First-principles data

At the r²SCAN level, In3Al2N2As3 (R3m) (+1.2% biaxial strain in the (0001) plane) shows a volume of 21.0 Å³/atom. According to r²SCAN, tetragonal Ag4AlSb2Sn (P-4m2) has a volume of 21.8 Å³/atom. According to r²SCAN, monoclinic Ag5LaSe4 (C2/m) has a volume of 24.6 Å³/atom. In experiments on unstrained KO4Tc (I41/a), the volume is 16.99 Å³/atom (diffraction). According to PET-OMat-S (machine-learned potential), scheelite-type KO4Tc (+1.6% equibiaxial strain in (001)) has a volume of 18.4 Å³/atom. At the r²SCAN+rVV10+SOC level, hexagonal Al2BaGa2O7 (P63/m) shows a volume of 12.1 Å³/atom. According to r²SCAN, rhombohedral GePt4Te5 (R-3m) (-1.2% equibiaxial strain in (11-20)) has a volume of 21.7 Å³/atom. At the r²SCAN level, Fe3Pt2Ni3 (P-4m2) shows a volume of 12.5 Å³/atom. When CrLaO3 (Pnma) is measured, the volume is 11.77 Å³/atom (diffraction). According to r²SCAN, orthorhombic CrLaO3 (Imma) has a volume of 11.7 Å³/atom. At the GGA-PBEsol level, orthorhombic Ir2SiZr (Cmcm) (-1.5% equibiaxial strain in (010)) shows a volume of 15.1 Å³/atom. As measured, NiTe2 (P-3m1) has a volume of 22.94 Å³/atom (diffraction). According to r²SCAN, cubic NiTe2 (Pa-3) has a volume of 21.8 Å³/atom. According to GGA-PBEsol, tetragonal CuNi2Pt2Ru3 (I4mm) has a volume of 12.9 Å³/atom. At the GGA-PBEsol level, Rh6ZnPt (Cmmm) shows a volume of 13.6 Å³/atom.